Task: estimate the LDA result for ordered Ge$_{0.5}$Sn$_{0.5}$O$_{2}$ in Cmmm (+3% uniaxial strain parallel to [010]) (remark: doubtful: the pseudopotential, basis or grid may have caused an error).
Answer: min. optical phonon freq. at Γ (imag. as negative) 110.9 cm^-1

Q: What does r²SCAN+D3(BJ) give for TiPtTe$_{4}$ in P2/m (at 4 GPa)?
A: The electronic density of states near the Fermi level (within about 0.2 eV) is 0.484 states/eV per atom.

Task: estimate the PW91 result for a 2D slab of SnGeSSe (remark: doubtful).
Answer: valence band maximum below the vacuum level 4.81 eV

Task: estimate the r2SCAN result for La$_{2}$CCl in R-3m (remark: doubtful: it includes the strain energy of another functional's geometry).
Answer: formation enthalpy -1.29 eV per atom

Q: What does MACE-MPA-0 (machine-learned potential) give for Cu3Au-type ZrIr$_{3}$ (biaxially strained by +0.5% in the (001) plane)?
A: The volume per atom is 16.0 Å³/atom.
In the lab, unstrained ZrIr3 (Pm-3m) shows a volume of 15.33 Å³/atom (diffraction).

Q: What does SevenNet-l3i5 (machine-learned potential) give for tetragonal Ruddlesden-Popper Sr$_{3}$Hf$_{2}$O$_{7}$ in I4/mmm (-1% uniaxial strain parallel to [110])?
A: The strain energy is 0.870 meV/atom and the uniaxial stress (tension positive) is -1.860 GPa.

Q: What does rSCAN give for LaAlO$_{3}$ in P3m1?
A: The conduction-band effective mass is 0.41 m0.

Task: estimate the PBE result for VNb$_{2}$GeSi$_{5}$ in I4mm.
Answer: lattice constant a 3.260 Å, cell length c 24.55 Å, mass density 5.726 g/cm³, avg. NN distance r$_{NN}$ 2.641 Å, smallest first-neighbour distance of silicon 2.589 Å and d$_{max}$ from Si to its first coordination shell 2.821 Å

Q: What does mBJ give for CsLiS2 in P3m1?
A: The calculated direct gap E$_{g}$,dir is 2.692 eV.

Q: What does GW (G0W0@PBE) give for rock-salt SrS in Fm-3m?
A: The calculated energy band gap is 3.96 eV.
In the lab, it shows a band gap of 4.3 eV (rock salt, indirect).

Q: What does PBE0 give for AlNbO$_{4}$ in Pbcn (+2.4% biaxial strain in (001), no Poisson relaxation)?
A: The calculated direct gap E$_{g}$,dir is 4.996 eV.

Q: What does PET-OMat-S (machine-learned potential) give for Au$_{2}$Ag in P6$_{3}$/mmc?
A: The formation enthalpy is 0.01 eV per atom.